Calculated properties

r2SCAN+rVV10 predicts that tetragonal Ba2Pd4GeBi3 (No. 115) has a volume of 24.8 Å³ per atom. r2SCAN+rVV10 gives tetragonal Rb2PaOCl5 (No. 107) a volume of 29.1 Å³ per atom. r2SCAN meta-GGA gives orthorhombic NiPd3As2 (No. 72) a volume of 15.3 Å³ per atom. r2SCAN meta-GGA gives tetragonal CaAu4Al2 (No. 139) a volume of 18.2 Å³ per atom. r2SCAN meta-GGA gives Nb2NiSi2 (C2/m) a volume of 14.2 Å³ per atom. r2SCAN meta-GGA predicts that monoclinic CoNiPt (No. 11) has a volume of 12.5 Å³ per atom. r2SCAN meta-GGA predicts that tetragonal Zr4MoAl3 (No. 123) has a volume of 19.1 Å³ per atom. r2SCAN+rVV10 predicts that rhombohedral PdN2O2 (No. 166) has a volume of 13.2 Å³ per atom. r2SCAN+rVV10 predicts that monoclinic C13H8F2N4S (No. 15) has a volume of 11.0 Å³ per atom. r2SCAN meta-GGA gives orthorhombic dinickel silicide (Ni2Si) (No. 63) a volume of 10.6 Å³ per atom. As measured, Ni2Si (P63/mmc) has a volume of 10.51 Å³/atom (diffraction). r2SCAN meta-GGA gives orthorhombic HfZr2NiIr2Ga3 (No. 38) a volume of 16.5 Å³ per atom. r2SCAN meta-GGA gives tetragonal CoAl2 (No. 139) a volume of 12.8 Å³ per atom. r2SCAN+rVV10 predicts that orthorhombic Ba3Bi4 (No. 43) has a volume of 41.5 Å³ per atom. r2SCAN+rVV10 predicts that monoclinic Cs2PbHg2Te4 (No. 12) has a volume of 38.1 Å³ per atom. r2SCAN meta-GGA predicts that rhombohedral BaSr2Mg2In2 (No. 166) has a volume of 36.2 Å³ per atom. r2SCAN meta-GGA predicts that MgPtAu (Cm) has a volume of 16.2 Å³ per atom.